Simulation summary

Zr4IrCu (Cmmm, No. 65); HSE; formation energy -0.44 eV per atom
1T-VTe2, applied [1-100]–[11-20] shear of +6.75%; HSE06+D3(BJ) (remark: without LO-TO splitting); highest zone-center phonon 292 cm⁻¹
Zr3S2Se4 (P-3m1, No. 164), under biaxial strain of +1% in the (0001) plane; SCAN+rVV10; volume 25.2 Å³ per atom
CdGa2SiO6 (R3, No. 146); SCAN; electron effective mass 0.27 electron masses
Cd3Zn2Te5 (R3m); HSE; computed band gap 1.59 eV; vs measured: Zn0.40Cd0.60Te (alloy, F-43m): band gap 1.84 eV (film, 4.5 K, exciton photoluminescence plus binding energy)
BeGaB (F-43m); HISS; shear modulus (Hill average) 137.2 GPa; Young's modulus (Hill average) 318.2 GPa; elastic constant C11 389.2 GPa; elastic constant C12 38.99 GPa; elastic constant C44 116.5 GPa; Poisson's ratio (Hill average) 0.159
Ti2Al (P63/mmc, No. 194); rev-vdW-DF2; volume 16.4 Å³ per atom
SnSi2 (I-4m2), -1% biaxial strain in the (001) plane; evGW0@r²SCAN; computed smallest direct gap 0.787 eV